Ho2CF2 (P-3m1): calculated and measured properties

### Lattice constant a
| source | value | notes |
|---|---|---|
| lab | 3.64 Å | powder XRD |
| PBEsol | 3.607 Å | calculated |

### Lattice constant c
| source | value | notes |
|---|---|---|
| lab | 6.32 Å | powder XRD |
| PBEsol | 6.379 Å | calculated |